DFT results

We ran r²SCAN on tungsten dinitride (No. 227) (treated as non-magnetic) and found that its volume is 25.6 Å³/atom. When WN2 (R-3m) is measured, the volume is 13.18 Å³/atom (diffraction).
When Mg2ZrAu (No. 143) is calculated with r²SCAN, the volume is 20.3 Å³/atom.